Within rVV10, 2H-TaS2 (P63/mmc) (+3% biaxial strain in the (0001) plane) is found to have a volume of 20.7 Å³/atom. As measured, unstrained TaS2 (P63/mmc) has a volume of 19.18 Å³/atom (diffraction).
Ag2ZnPbSe4 (I-4) was studied in DFT-LDA, where its volume equals 25.5 Å³/atom.
Within r²SCAN, ordered Hf0.75Ti0.25Zn (Im-3m) is found to have a volume of 17.1 Å³/atom.
Within DFT-LDA, Zn2SSe (P-4m2) is found to have a volume of 20.0 Å³/atom.
Within PET-MAD-S 1.6 (machine-learned potential), F3Ge (Fm-3m) is found to have a volume of 16.6 Å³/atom.
Within HSEsol, InZnRhO4 (Imma) is found to have a volume of 11.5 Å³/atom.
Within HSE, CrHfMo3Zr (R3m) is found to have a volume of 17.1 Å³/atom.
Within mBEEF, ordered MgTe0.25Se0.75 (Pm-3m) is found to have a volume of 21.8 Å³/atom.
Within PET-OMat-S (machine-learned potential), FePb2 (Fmmm) is found to have a volume of 22.7 Å³/atom.
Rh2Cl2IBr3 (P1) was studied in rVV10, where its volume equals 26.6 Å³/atom.
Within WC, Ge2IrRhSr (I-4m2) is found to have a volume of 18.8 Å³/atom.
Within HSE, O8SnTi3 (P-43m) is found to have a volume of 9.6 Å³/atom.